Simulation summary

FrCaCO₃F [P6̄2m] by HSE06 → calculated band gap 6.12 eV
LaPo₂ [P4/nmm] by HSE06 → calculated band gap 0.00 eV
NaRbSO₄ [P2₁/m] by HSE06 → calculated band gap 7.03 eV
La2Pt3As [Fmmm] by r2SCAN → calculated band gap 0.00 eV
SmNdBr₃ [C2/m] by HSE06 (remark: 4f levels left out) → calculated band gap 1.00 eV
Cr₃Cu₂SbS₈ [R3̄m] by r2SCAN → calculated band gap 0.00 eV
K2ZnSb(SH)S3 [P-1] by HSE06 → calculated band gap 3.69 eV
FeCeCl₆ [C2/m] by HSE06 → calculated band gap 1.60 eV
RbCO [I4/mmm] by HSE06 → calculated band gap 3.51 eV
Pd₄BaSi₂ [P4₂/mnm] by r2SCAN → calculated band gap 0.00 eV
Mn2FePd8 [C2/m] by r2SCAN → calculated band gap 0.00 eV
NpBa₂Se₂S₂ [I4/mmm] by HSE06 → calculated band gap 2.26 eV
Zn₁₆NiZr₂ [R3m] by r2SCAN → calculated band gap 0.00 eV
Mg₄NCl₅ [C2/m] by r²SCAN+rVV10 → calculated band gap 4.25 eV
Pb₂Cu₁₀O₁₆Se₄Cl₇ [Cm] by HSE06 → calculated band gap 2.59 eV
CeSe4Cl6 [P-1] by r²SCAN+rVV10 → calculated band gap 1.58 eV
Sn₂InBi₃Se₈ [C2/m] by GW (G0W0@r²SCAN) → calculated band gap 0.76 eV
Al₃Fe₂La [Cmcm] by r2SCAN → calculated band gap 0.00 eV
KVO3 [Pbcm] by HSE06 → calculated band gap 4.65 eV [measured: band gap = 3.1 eV (powder, 295 K, diffuse reflectance)]
Fe₂CsP₆O₁₈ [C2/m] by HSE06 → calculated band gap 0.00 eV
C₁₅H₈BrCl₂FO [Pc] by r²SCAN+rVV10 → calculated band gap 2.57 eV
B₈O [Cm] by HSE06 → calculated band gap 3.15 eV
Sr3Sn2O7 [I4/mmm] by GW (G0W0@r²SCAN) → calculated band gap 4.56 eV
Al₃La₂Ge [Pmm2] by r2SCAN → calculated band gap 0.00 eV